DFT (PBEsol) gives a slab model of the (110) surface of TiO2 (titanium dioxide) (thickness t ≈ 12 Å) a VBM depth below vacuum of 6.80 eV.
HSEsol gives a sheet of WMo2S3Se3 (space group Cm) (2 layers) (remark: doubtful) a VBM depth below vacuum of 4.82 eV.
HSE06 hybrid DFT gives the (100) surface of tetragonal In3PAs2 (space group I-4m2, #119) (4.3 Å thick film) a VBM depth below vacuum of 5.52 eV.
r2SCAN meta-GGA gives the (001) surface of orthorhombic perovskite SZO (space group Pnma, #62) (8.6 Å thick film) a VBM depth below vacuum of 6.00 eV.
DFT-LDA predicts that a sheet of ZrNBr (space group Pmmn) (1 layer) has a VBM depth below vacuum of 6.34 eV.
DFT (PBEsol) gives the (001) surface of MgHf2O5 (space group Cmcm) (5.2 Å film) a VBM depth below vacuum of 5.48 eV.
PBEsol+D3(BJ) gives the (010) surface of MgBe3O4 (space group Cm) (7.1 Å film) a VBM depth below vacuum of 5.91 eV.
rev-vdW-DF2 predicts that a two-dimensional (2D) nanosheet of CdCl2-type nickel(II) iodide (2L) (remark: not the ground state) has a VBM depth below vacuum of 5.27 eV.
DFT (PBEsol) predicts that the (11-20) surface of rhombohedral BiSb (bismuth antimonide) (space group R3m, #160) (13.3 Å thick film) has a VBM depth below vacuum of 4.45 eV.
r2SCAN meta-GGA predicts that the (10-10) surface of wurtzite gallium antimonide (3.8 Å thick film) has a VBM depth below vacuum of 5.15 eV. In the lab, GaSb (F-43m) shows an ionisation energy of 4.91 eV.
DFT (PBEsol) predicts that the (100) surface of tetragonal CsPbBr3 (cesium lead bromide) (space group I4/mcm, #140) (8.1 Å thick film) has a VBM depth below vacuum of 6.05 eV. When CsPbBr3 (perovskite, Pnma) is measured, the ionisation energy is 5.5 eV (film, ultraviolet photoelectron spectroscopy).
r2SCAN meta-GGA predicts that a (11-20) film of GeTe (about 13 Å thick, with Sn for the outermost Ge) has a VBM depth below vacuum of 4.21 eV.
rev-vdW-DF2 predicts that a two-dimensional (2D) nanosheet of monoclinic In2TeSe (space group Cm, #8) (thickness 1 layer) (remark: doubtful) has a VBM depth below vacuum of 5.90 eV.
HSE06 hybrid DFT predicts that a two-dimensional (2D) nanosheet of Sn2Ge2S4TeSe3 (remark: doubtful) has a VBM depth below vacuum of 5.83 eV.
rVV10 predicts that a two-dimensional (2D) nanosheet of BiSbSeTe2 has a VBM depth below vacuum of 5.17 eV.
r2SCAN+D4 predicts that a sheet of Al2SeS (space group P63mc) (2 layers) has a VBM depth below vacuum of 6.08 eV.
DFT (PBE) gives the (0001) surface of Na3As-type sodium phosphide (8.8 Å thick film) a VBM depth below vacuum of 2.66 eV.
DFT (PBE) predicts that a two-dimensional (2D) nanosheet of ZrHfS4 has a VBM depth below vacuum of 6.44 eV.
DFT (PBE) predicts that the (11-20) surface of Mg3P2 (space group P-3m1) (6.2 Å film) has a VBM depth below vacuum of 4.63 eV.
HSE06@PBE gives a two-dimensional (2D) nanosheet of rhombohedral Hf3S5Se (space group R3, #146) (thickness 1 layer) a VBM depth below vacuum of 6.74 eV.
DFT (PBEsol) predicts that the (110) surface of zinc-blende InP (space group F-43m) (10.4 Å film) has a VBM depth below vacuum of 5.18 eV. In the lab, it shows an ionisation energy of 5.69 eV ((110) face, photoelectric threshold).
PBE+D3(BJ) predicts that the (0001) surface of alpha-quartz germania (9.5 Å thick film) has a VBM depth below vacuum of 8.20 eV.
HSE06@PBE gives the (11-20) surface of wurtzite cadmium sulphide (10.5 Å thick film) a VBM depth below vacuum of 6.73 eV. In experiments on CdS (P63mc), the ionisation energy is 7.26 eV (photoemission).
r2SCAN meta-GGA predicts that the (010) surface of monoclinic BiSb3Se3Te3 (space group Cm, #8) (8.3 Å thick film) has a VBM depth below vacuum of 5.12 eV.